Task: estimate the r²SCAN+rVV10 result for Y$_{2}$Hf$_{2}$O$_{5}$Se$_{2}$ (space group #139).
Answer: net magnetic moment 0.00 μB per atom

Q: What does DFT-r2SCAN give for rutile TiO2 (space group P42/mnm)?
A: The density is 4.25 g/cm³, the energy above competing phases is 14 meV/atom and the cohesive energy is 6.76 eV/atom.
When it is measured, the density is 4.24 g/cm³ (rutile, specific gravity) and the cohesive energy is 6.6 eV per atom (rutile).

Q: What does r²SCANh give for CaMg3Zn12Se16 (space group I-4m2)?
A: The calculated band gap with spin-orbit coupling is 2.60 eV, the density is 4.67 g/cm³ and the energy above competing phases is 45 meV/atom.

Q: What does G0W0 with spin-orbit coupling give for AgCd$_{2}$AlSe$_{2}$S$_{2}$ (space group #8)?
A: The calculated band gap is 1.84 eV.

Task: estimate the RPA, on RPBE's structures result for SrPd$_{6}$As$_{4}$ (0001) (space group #187).
Answer: adsorption energy of H in the RPA -0.37 eV, adsorption energy of CO in the RPA -0.79 eV and adsorption energy of H less that of CO in the RPA 0.43 eV

Task: estimate the r²SCAN+rVV10 result for KPt$_{4}$Ge$_{2}$ (space group #136).
Answer: density 13.13 g/cm³, energy above competing phases 3 meV/atom, cohesive energy 5.22 eV/atom and states at Fermi level 0.30 per eV per atom

Q: What does r²SCAN+rVV10 give for ZnSiAsP (space group #24)?
A: The density is 4.15 g/cm³, the energy above competing phases is 7 meV/atom and the cohesive energy is 3.60 eV/atom.

Q: What does DFT-r2SCAN give for Mg$_{2}$HgSe$_{3}$ (space group #9)?
A: The formation energy is -1.06 eV per atom.

Q: What does DFT-r2SCAN give for Sc$_{35}$FeSb$_{18}$P$_{18}$ (space group #156) (element: Fe)?
A: The range of the isomer shifts of ⁵⁷Fe's sites is 0.00 mm/s and the quadrupole splitting of ⁵⁷Fe is 0.04 mm/s.

Task: estimate the DFT-r2SCAN result for hexagonal iron monostannide.
Answer: net magnetic moment 1.20 μB per atom

Task: estimate the r²SCAN+U result for Mg$_{3}$NiO$_{4}$ (space group #221).
Answer: largest atomic moment 1.65 μB, magnetisation 0.00 T and lead of parallel spins over the best other order -138 meV per magnetic atom

Q: What does r²SCAN+rVV10 give for HfTi$_{4}$N$_{4}$ (space group #87)?
A: The bulk modulus is 251 GPa.

Q: What does r²SCAN+rVV10 give for Lu$_{4}$AlN$_{3}$ (space group #194)?
A: The density is 10.20 g/cm³, the energy above competing phases is 67 meV/atom, the cohesive energy is 6.23 eV/atom and the states at Fermi level is 0.22 per eV per atom.

Q: What does RPBE give for Ti$_{4}$SiN$_{2}$ (130) (space group #63)?
A: The adsorption energy of O by RPBE is -2.469 eV.

Task: estimate the DFT-r2SCAN result for diaspore-type gallium oxyhydroxide.
Answer: net magnetic moment 0.00 μB per atom

Q: What does r²SCAN+rVV10 give for Bi4SiSe7 (space group P-3m1)?
A: The volume is 27.6 Å³ per atom.

Task: estimate the DFT-r2SCAN result for TmCuW2O8 (space group P2/c).
Answer: bulk modulus 116 GPa

Q: What does r²SCAN+rVV10 give for a neutral Te monovacancy in stannite Cu$_{2}$ZnSiTe$_{4}$ (space group #121)?
A: The change of the net moment by a vacancy is 0.00 μB.

Q: What does DFT-r2SCAN give for Bi$_{3}$O$_{3}$S (11-26) (space group #148)?
A: The work function is 3.27 eV.

Task: estimate the r²SCAN+rVV10 result for calcite-type cadmium carbonate.
Answer: volume 11.3 Å³ per atom
In experiments on it, the volume is 11.39 Å³/atom (diffraction).

Q: What does DFT-r2SCAN give for InTe2 (space group P-3m1)?
A: The density is 6.68 g/cm³, the energy above competing phases is 154 meV/atom, the cohesive energy is 2.54 eV/atom and the states at Fermi level is 0.56 per eV per atom.

Task: estimate the r²SCAN+U+rVV10 result for Ni$_{7}$GeO$_{16}$ (10-13) (space group #164) (without spin polarization) (remark: may be polar).
Answer: surface energy 1.45 J/m²

Task: estimate the G0W0@r²SCAN (with r²SCAN's spin-orbit coupling added) result for CdZnS$_{2}$ (space group #115).
Answer: calculated least direct gap by G0W0 with spin-orbit coupling 2.84 eV and calculated excess of the least direct gap over the band gap by G0W0 with spin-orbit coupling 0.00 eV

Task: estimate the r²SCAN+rVV10 result for MnIrO$_{4}$ (space group #65).
Answer: mean surface energy of the equilibrium shape 1.81 J/m², share of the equilibrium shape on its main form of face 39 %, flatness of the equilibrium shape 1.37, elongation of the equilibrium shape 1.085, sphericity of the equilibrium shape 0.91 and formation energy of a 5 nm particle -1.346 eV per atom